{"formula": "15R-SiC", "sg": "R3m", "xc": "DFT (r2SCAN)", "remark": "doubtful: it includes the strain energy of another functional's geometry", "enthalpy of formation [eV/atom]": -0.36, "observed": "formation enthalpy -65.6 kJ/mol (15R, 298 K)"}
{"formula": "W2MoSi6", "sg": "C222", "case": "+2.4% uniaxial strain along [100]", "xc": "HSEsol", "theoretical Eg [eV]": 0.34}
{"formula": "SnC", "sg": "R3m", "case": "+1.5% equibiaxial strain in (0001)", "xc": "DFT (r2SCAN)", "theoretical min. direct gap [eV]": 0.719}
{"formula": "gamma-Co₂SiO₄", "xc": "PET-OMat-S (machine-learned potential)", "average volume per atom [Å³ per atom]": 9.8, "observed": "Co2SiO4 (Pnma): volume 10.62 Å³/atom (diffraction)"}
{"formula": "KInHf₂Se₆", "sg": "Amm2", "case": "pressure: 4 GPa", "xc": "DFT (PBEsol)", "remark": "doubtful: the cell's symmetry or starting geometry may have kept it from a lower structure", "average volume per atom [Å³ per atom]": 26.0}
{"formula": "GeSSe", "case": "sheet", "xc": "HSE06@PBE", "remark": "doubtful", "electron affinity (EA) [eV]": 5.65}
{"formula": "Al₅PAs₄", "sg": "Cm", "xc": "DFT (r2SCAN)", "average volume per atom [Å³ per atom]": 22.4}
{"formula": "W₃Al", "sg": "Pm-3n", "xc": "EAM (force field)", "remark": "without LO-TO splitting", "highest Γ-point phonon frequency [1/cm]": 289}
{"formula": "Ta₃W₃N₄", "sg": "P4mm", "case": "uniaxially strained by +1.5% along [001]", "xc": "DFT (PBEsol)", "density of states within about 0.2 eV of the Fermi energy [states/eV per atom]": 0.272, "strain energy [meV per atom]": 3.468, "uniaxial stress (tension positive) [GPa]": 6.827}
{"formula": "Co₂C", "sg": "Pnnm", "case": "+1.2% equibiaxial strain in (001)", "xc": "DFT (PBE)", "average volume per atom [Å³ per atom]": 9.2, "observed": "unstrained Co2C (Pnnm): volume 9.38 Å³/atom (diffraction)"}
{"formula": "La2MnAlO6", "sg": "P4/mmm", "xc": "PET-OMat-S (machine-learned potential)", "average volume per atom [Å³ per atom]": 11.6}
{"formula": "In₂AlP₂As", "sg": "P3m1", "xc": "PBEsol+D3(BJ)", "enthalpy of formation [eV/atom]": -0.22}